compound & space group & case & functional & remark & result & expt. \\
\hline
CsKPt$_3$Se$_4$ & Fmm2, No. 42 & - & rev-vdW-DF2 & doubtful: it relaxed to a cell whose proportions differ from the given one's by over 8% & formation energy -0.61 eV/atom & - \\
chalcopyrite silver aluminum telluride & - & (110) plane strained biaxially by -1.6% & HSE & - & calculated band gap 2.12 eV & unstrained AgAlTe2 (I-42d): band gap 2.35 eV \\
Ni$_3$Ag$_2$AuIn$_6$ & R-3, No. 148 & - & r²SCAN & - & density 8.921 g/cm³; mean distance to the nearest neighbour 2.622 Å; lattice constant a 7.247 Å; lattice constant c 15.69 Å; mean distance from Au to its 8 nearest neighbours 2.802 Å; mean distance from Ag to its 8 nearest neighbours 2.809 Å & - \\
PtPdNi$_2$Si$_2$ & P4mm, No. 99 & -0.8% strain applied along the [001] axis & LDA & - & volume 12.2 Å³/atom & - \\
AgRhS$_2$ & P-3m1, No. 164 & using the NaRhS$_2$ cell parameters & r2SCAN+D3(BJ)-ATM & - & lowest optical phonon at the zone centre (negative if imaginary) 10.91 cm⁻¹ & - \\
AlGa$_3$P$_4$ & P3m1, No. 156 & +3.6% [0001]/[1-100] shear strain & GGA-PBEsol & - & calculated smallest direct gap 1.379 eV & - \\
W$_2$Co & Cmmm, No. 65 & - & vdW-DF-cx & - & calculated band gap 0.00 eV & - \\
ZrPtSn & P-62m & - & HSE & doubtful: the average over energy may be far from the value at the Fermi level itself, and can even change the other way & density of states within about 0.2 eV of the Fermi level 0.444 states/eV per atom & - \\
ScAgTe$_2$ & P-42$_1$m, No. 113 & - & GGA-PBEsol & - & lowest optical phonon at the zone centre (negative if imaginary) 47.13 cm⁻¹ & - \\
TaMoInC & P-6m2, No. 187 & - & PET-MAD-S 1.6 (machine-learned potential) & - & shear modulus (Hill average) 69.36 GPa; Young's modulus (Hill average) 181.1 GPa; elastic constant C11 226.1 GPa; elastic constant C12 96.71 GPa; elastic constant C13 124.8 GPa; elastic constant C33 267.4 GPa & - \\
SrZn4Si3 & P4/mmm & - & optB88-vdW & - & formation energy -0.22 eV/atom & - \\
ScIn2Al & P4/mmm & - & vdW-DF2 & - & lowest optical phonon at the zone centre (negative if imaginary) 67.79 cm⁻¹ & - \\